With PBEsol, we obtain for the (001) facet of thallium astatide (#225) (14.0 Å thick film) a VBM depth below vacuum of 4.98 eV.
With r²SCAN+SOC, we obtain for a neutral Ge self-interstitial in ordered Ge₀.₆Si₀.₄ (#15) (supercell size: 50 atoms, chemical potential limit: Ge-rich) (remark: doubtful: it includes the strain energy of another functional's geometry) an E_f of 4.39 eV.
Calculations on Pb on the Zr site (site 2 of 2) in Zr₂HfSrN₄ (#160) (1 out of 8) with r2SCAN yield a substitution energy of 6.74 eV.
Calculations on a neutral Ni self-interstitial in Ga₈Ni₆Mg (#148) (calculated in a cell of 30 atoms) with PBEsol yield an average DOS within approximately ±0.4 eV of the Fermi level of 0.359 states/eV per atom.
Calculations on neutral antisite Se on the Sb sublattice (6-fold site) in a sheet of BiSb₂GaSe₆ (pure-element reservoirs, 20-atom supercell) with GAM (remark: doubtful: it includes the strain energy of another functional's geometry) yield an E_f of 0.77 eV.
Calculations on a (001)-oriented film of CoTi₂ (t_film ≈ 10 Å, surface ∥ parent {100}_cubic, outermost Ti → V) with MS-PBEl yield a work function φ of 3.80 eV.
Calculations on the neutral Cs vacancy (8-fold site) in CuCs₃F₆ (#2) (pure-element reservoirs, 30-atom supercell) with HSE06 (remark: doubtful: it includes the strain energy of another functional's geometry) yield an E_f of 6.23 eV.
With r2SCAN, we obtain for the (010) facet of HfY₅N₆ (#12) (10.1 Å thick film) a nearest-neighbor distance averaged over all atoms of 2.239 angstrom, a film thickness measured between the outermost atomic centers of 8.411 angstrom and a minimum distance between any two atoms of 2.064 angstrom.
With LDA, we obtain for W on the Ta site in L12 Co₃Ta (#221) (1 out of 8) (remark: doubtful: it includes the strain energy of another functional's geometry) a substitution energy of 0.55 eV.
Calculations on the (110) surface of ZrCu2Ga (Fm-3m) (6.5 Å film) with SevenNet-0 (machine-learned potential) yield a surface formation energy of 1.31 J/m².
With LDA, we obtain for scheelite-type strontium molybdate a cell volume per atom of 13.8 Å^3/atom. Experimentally, it has a volume of 14.64 Å³/atom (298 K, diffraction).
Calculations on a neutral He interstitial in AgGaBr2I2 (P1) (30-atom cell, from the pure elements) with AM05 (remark: doubtful: it includes the strain energy of another functional's geometry) yield an E_f of 0.23 eV.
Calculations on Sn2PtSe4S2 (C2/m) with PET-OMat-S+D3(BJ) (machine-learned potential) (remark: doubtful: it relaxed to a cell whose proportions differ from the given one's by over 8%) yield a bulk elastic modulus of 43 GPa.
With r²SCAN+rVV10, we obtain for the (112̄0) facet of AuSrP (#187) (10.6 Å thick film) (remark: doubtful: it includes the strain energy of another functional's geometry) a surface formation energy of 1.02 J/m².
Calculations on In on the Al site (site 4 of 5) in Al₅GaP₃Sb₃ (#6) (1 out of 20) with HSE06 yield a calculated largest energy gap near the Fermi level of 1.097 eV and a calculated energy of the lowest unoccupied state relative to the highest occupied state of 1.097 eV.
Calculations on In on the Mg site in GaCuLaMg (#216) (1 out of 8) with LDA (remark: doubtful: it includes the strain energy of another functional's geometry) yield a substitution energy of -0.19 eV.
With HSE06, we obtain for Al₃Ga₂BN₆ (#146) a calculated largest energy gap near the Fermi level of 4.750 eV and a calculated energy of the lowest unoccupied state relative to the highest occupied state of 4.750 eV.
With r2SCAN, we obtain for vanadium on the Ta site (site 1 of 2) in Ta₃HfC₄ (#139) (1 out of 12) a length of lattice vector a of 4.489 angstrom, a lattice parameter c of 8.964 angstrom, a ⟨d_NN⟩ (dopant site, 6-fold coordination) of 2.225 angstrom and a change in average atomic volume of -0.873 %.
With HISS, we obtain for CoNiCu2 (P-6m2) a calculated energy band gap of 0.00 eV.
Calculations on the (010) facet of Pd₃Sb₂ (#72) (16.3 Å thick film) with HSE06 yield an average DOS within approximately ±0.2 eV of the Fermi level of 0.313 states/eV per atom.
Calculations on neutral antisite Hf on the Nb sublattice in Nb₂Ta₄HfC₇ (#2) (calculated in a cell of 28 atoms) with HSE06 yield an average DOS within approximately ±0.4 eV of the Fermi level of 0.236 states/eV per atom.
Calculations on AuV₂ (#69) with PBEsol yield a Debye temperature (elastic) of 319.4 K.
Calculations on the (110) facet of AuNb₃ (#123) (7.1 Å thick film) with optB88-vdW (remark: doubtful: it includes the strain energy of another functional's geometry) yield a surface formation energy of 2.16 J/m².
Calculations on neutral antisite Zn on the Ru sublattice (next to 6 Ru, 6 Ti and 2 Zn) in ZnRu₆Ti₅ (#71) (calculated in a cell of 24 atoms) with HSE06 yield an average DOS within approximately ±0.4 eV of the Fermi level of 0.291 states/eV per atom.